{"formula": "LiMnSi2Th", "sg": "P42/mmc", "xc": "r2SCAN meta-GGA", "largest atomic moment [μB]": 3.48, "magnetisation [T]": 0.44, "size of the spin polarisation at Fermi level [%]": 17, "lead of parallel spins over the best other order [meV per magnetic atom]": 53}
{"formula": "B4Co3Re3W2", "sg": "Pm", "xc": "r2SCAN meta-GGA", "bulk modulus [GPa]": 351}
{"formula": "Sb4Se3S3", "sg": "Pmc21", "xc": "HSE06 hybrid DFT", "calculated least direct gap [eV]": 1.60, "experimental value": "Sb4Se3S3 (alloy, Pnma): band gap 1.33 eV (nanostructure, optical absorption)"}
{"formula": "ClLuS", "sg": "Pmmn", "xc": "rev-vdW-DF2", "volume [Å³/atom]": 25.3}
{"formula": "CsFeMgS2Se", "sg": "Cmcm", "xc": "r2SCAN+rVV10", "density [g/cm³]": 3.76, "cohesive energy [eV/atom]": 3.89}
{"formula": "Y2MnSi2", "sg": "C2/m", "xc": "r2SCAN meta-GGA", "largest atomic moment [μB]": 3.47, "magnetisation [T]": 0.00, "size of the spin polarisation at Fermi level [%]": 0.0, "lead of parallel spins over the best other order [meV per magnetic atom]": -146}
{"formula": "C15b AuBe5", "xc": "DFT (PBE)", "shear modulus [GPa]": 120, "Young's modulus [GPa]": 279}
{"formula": "CrK2S2", "sg": "Immm", "xc": "DFT (PBE)", "largest atomic moment [μB]": 3.23, "magnetisation [T]": 0.00, "lead of parallel spins over the best other order [meV per magnetic atom]": -11}
{"formula": "CGe3Ta5", "sg": "P63/mcm", "xc": "r2SCAN meta-GGA", "energy of formation [eV/atom]": -0.47}
{"formula": "F5HoPb", "sg": "C2/c", "xc": "HSE06 hybrid DFT", "remark": "4f levels left out", "calculated band gap [eV]": 6.56}
{"formula": "CdCl5Cs2K", "sg": "Ima2", "xc": "r2SCAN+rVV10", "density [g/cm³]": 3.22, "energy above competing phases [meV/atom]": 41, "cohesive energy [eV/atom]": 3.18}
{"formula": "LaRhZn2", "sg": "R-3m", "case": "without spin polarization", "xc": "r2SCAN meta-GGA", "volume [Å³/atom]": 18.7}
{"formula": "CeScSb", "sg": "I4/mmm", "xc": "DFT (PBEsol)", "log10 of the Kondo temperature in K": -0.6, "share of the time for which Ce's 4f shell is empty, in the Kondo model [%]": 1, "mean strength of the 4f shell's mixing over the 3 eV below the Fermi level [meV]": 58}
{"formula": "Mn2Mo2O7F2", "sg": "P2/m", "xc": "r2SCAN+U", "energy of formation [eV/atom]": -2.15}
{"formula": "Ba2P7Br", "sg": "P21/m", "xc": "r2SCAN meta-GGA", "energy of formation [eV/atom]": -0.94}
{"formula": "zircon-type O4PSc", "xc": "PBEsol, Reuss's bound at 300 K", "Reuss bulk modulus at 300 K by PBEsol [GPa]": 150}
{"formula": "AlFe2O4", "sg": "Imma", "xc": "a test of r2SCAN+U's magnetic order (no splitting calculated)", "mean altermagnetic splitting in HSE06 [eV]": 0.000}
{"formula": "AlGe2Sc2", "sg": "P4/mbm", "xc": "r2SCAN meta-GGA", "shear modulus [GPa]": 65, "Young's modulus [GPa]": 159}
{"formula": "KRh2S2", "sg": "I4/mmm", "xc": "DFT (PBE)", "volume [Å³/atom]": 20.3}
{"formula": "O2PbSn", "sg": "Imma", "xc": "r2SCAN+rVV10", "volume [Å³/atom]": 18.6}
{"formula": "CrSi2", "sg": "I4/mmm", "xc": "the RPA on formation and cohesion (on PBEsol's orbitals)", "formation energy by the RPA [eV per atom]": -0.28, "cohesive energy by the RPA [eV per atom]": 4.42, "experimental value": "CrSi2 (C40, P6222): formation enthalpy -100.4 kJ/mol (298 K)"}
{"formula": "As2PdRb2", "sg": "Cmcm", "xc": "r2SCAN meta-GGA", "calculated least direct gap [eV]": 1.50}
{"formula": "Cs2F6Zr", "sg": "P-3m1", "xc": "DFT (PBEsol)", "centre of the filled Cs p states [eV]": -3.81}
{"formula": "MnTi2I6", "sg": "P-3m1", "xc": "r2SCAN+U+rVV10", "density [g/cm³]": 4.91, "energy above competing phases [meV/atom]": 0}